Computed values

MACE-MPA-0 (machine-learned potential) gives AgO₃Se (P2₁/m) (under biaxial strain of +4.5% in the (001) plane) a lowest q = 0 optical phonon frequency ν_opt (minus sign if imaginary) of -328.7 1/cm. GGA-PBEsol gives Tl2HgTe2 (P21/m) an average volume per atom of 31.4 Å³/atom. GGA-PBEsol predicts that HfN₄NbZr₂ (I4/mmm) has a formation energy of -1.73 eV/atom. PET-OMat-S (machine-learned potential) predicts that CuGaHg₂S₄ (I4̄2m) has an incompressibility of 59 GPa. r²SCAN gives bcc titanium an average volume per atom of 17.2 Å³/atom. In the lab, Ti (Im-3m) shows a volume of 17.68 Å³/atom (298 K, diffraction). GGA-PBEsol predicts that AgBaNaS₄Sn (I4̄) (pressurized to 3 GPa) has an average volume per atom of 23.3 Å³/atom. GGA-PBEsol predicts that Mg2SnO4 (P-3m1) has an average volume per atom of 12.1 Å³/atom. GGA-PBEsol predicts that AgBaCd₂Zn (Fmm2) has an average volume per atom of 24.6 Å³/atom. r²SCAN gives Cu₄W (C2/m) an electronic density of states near the Fermi level (within about 0.4 eV) of 0.429 states/eV per atom. GGA-PBEsol predicts that CrNb₅ (Cmmm) has an electronic density of states near the Fermi level (within about 0.2 eV) of 1.271 states/eV per atom. GGA-PBEsol predicts that AlP (aluminum phosphide) (P4₂/mnm) (under biaxial strain of +1.5% in the (100) plane) has a lowest q = 0 optical phonon frequency ν_opt (minus sign if imaginary) of 48.77 1/cm, a direction-averaged optical dielectric constant of 8.168 and an isotropically averaged refractive index n(λ → ∞) of 2.858. Experimentally, unstrained AlP (cubic, F-43m) has an electronic permittivity of 7.4. Experimentally, unstrained AlP (zincblende, F-43m) has a refractive index of 3 (298 K). r²SCAN predicts that C₉Si (R3m) has a crystal density of 3.447 g/cm3, an average distance from each atom to its closest neighbor of 1.560 Å, a cell parameter a of 2.638 Å, a unit cell dimension c of 32.64 Å and a mean C-site bond distance (CN = 4) of 1.608 Å.